[HSEsol] FrTlLu₂Se₄ (P6̄m2): net magnetic moment μ = 0.00 μB/atom
[HSE06 hybrid DFT] LaHfN₂F (I4/mcm): calculated smallest valence-to-conduction band separation at the same k-point = 2.34 eV, theoretical density = 8.39 g/cm³, decomposition energy (negative if stable) = 393 meV/atom
[HSEsol] AgSn2SbSe4 (Cmmm): E_form = -0.29 eV per atom
[HSE06 hybrid DFT] Tl₂Hf₂O₅ (C2/m): calculated smallest valence-to-conduction band separation at the same k-point = 3.21 eV, theoretical density = 7.97 g/cm³
[r2SCAN+rVV10] Sc₂SnF₈ (Immm): net magnetic moment μ = 0.00 μB/atom
[GGA-PBE] LiCr₂Te₄ (Fd3̄m): net magnetic moment μ = 0.76 μB/atom
[r2SCAN+rVV10] 6R-TaS₂: atomic volume = 19.4 Å³ per atom; vs measured: TaS2 (Fmm2): volume 35.06 Å³/atom (diffraction)
[HSE06 hybrid DFT] CsYMnSe3 (Cmcm): calculated smallest valence-to-conduction band separation at the same k-point = 3.03 eV
[r2SCAN meta-GGA] KPtAs (P2₁3): theoretical density = 6.86 g/cm³, cohesive energy Ec = 3.79 eV per atom, Fermi-level density of states = 0.19 per eV per atom
[r2SCAN meta-GGA] Zr₂VFe₃ (P6₃/mmc): maximum local magnetic moment = 2.44 Bohr magnetons, magnetization = 0.48 T, magnitude of the spin polarisation of the Fermi-level density of states = 25 %
[r2SCAN+U] Mg₂VF₆ (P4₂/mnm) (remark: the magnetic order is undecided): maximum local magnetic moment = 2.27 Bohr magnetons, magnetization = 0.34 T, energy gain of the FM state over the most stable alternative spin configuration = 0.0 meV per magnetic atom
[GGA-PBE] NaSrAlF₆ (F4̄3m): atomic volume = 14.3 Å³ per atom; vs measured: NaSrAlF6 (Pna21): volume 12.72 Å³/atom (diffraction)
[r2SCAN meta-GGA] BaPa₂O₆ (R32): net magnetic moment μ = 0.00 μB/atom
[r2SCAN meta-GGA] CdFeO₃ (Cm): calculated smallest valence-to-conduction band separation at the same k-point = 0.75 eV
[GGA-PBE] Cs₂CuF₆ (Fm3̄m): maximum local magnetic moment = 0.50 Bohr magnetons, magnetization = 0.06 T, magnitude of the spin polarisation of the Fermi-level density of states = 100 %, energy gain of the FM state over the most stable alternative spin configuration = 6 meV per magnetic atom
[optB88-vdW] defect chalcopyrite ZnIn₂Te₄: atomic volume = 34.4 Å³ per atom
[r2SCAN meta-GGA] RaNiMn2O6 (Cm) (remark: the magnetic order is undecided): maximum local magnetic moment = 2.54 Bohr magnetons, magnetization = 0.34 T, energy gain of the FM state over the most stable alternative spin configuration = -29 meV per magnetic atom
[r2SCAN+U] Fe₃AsO₆ (P1): calculated smallest valence-to-conduction band separation at the same k-point = 1.92 eV
[GGA-PBE] monoclinic BiMnO₃ (C2/c): calculated band gap = 0.00 eV; vs measured: band gap 0.9 eV (monoclinic distorted perovskite, powder, soft X-ray emission and absorption)
[r2SCAN+U] KMnAuCl₆ (I4̄): net magnetic moment μ = 0.00 μB/atom
[r2SCAN meta-GGA] Ti₂Fe₃Sb₂ (R3m): atomic volume = 15.2 Å³ per atom
[r2SCAN meta-GGA] ScCoH₆ (R3̄m): calculated band gap = 0.86 eV
[r2SCAN+rVV10] RbNi₂P₂ (C2/c): net magnetic moment μ = 0.00 μB/atom
[r2SCAN meta-GGA] olivine Mn₂GeS₄: maximum local magnetic moment = 4.34 Bohr magnetons, magnetization = 0.00 T, energy gain of the FM state over the most stable alternative spin configuration = -65 meV per magnetic atom; vs measured: ordered moment 4.7 μB (orthorhombic, for Mn, 4.2 K)